DFT results

HSE run on LiCd2GaTe4 (I-42m) finished: computed band gap = 2.17 eV
MS1 run on C6H12N4O8Sn (P-1) finished: computed band gap = 3.22 eV
DD-PBE0 run on cubic potassium hexabromotellurate, uniaxial [001] strain of -3% finished: computed band gap = 3.29 eV [experiment: unstrained K2TeBr6 (P21/c): optical gap = 2.17 eV (optical)]
HSE run on Zr2Co3Ni (R-3m), under biaxial strain of -0.75% in the (10-10) plane finished: computed band gap = 0.00 eV